Calculated properties

* pyroxmangite (manganese metasilicate) in P-1, no. 2: r2SCAN+U volume 11.6 A^3/atom [measured: volume = 11.60 Å³/atom (diffraction)]
* delafossite cuprous ferrite in R-3m, no. 166: r2SCAN volume 11.3 A^3/atom [measured: volume = 11.41 Å³/atom (diffraction)]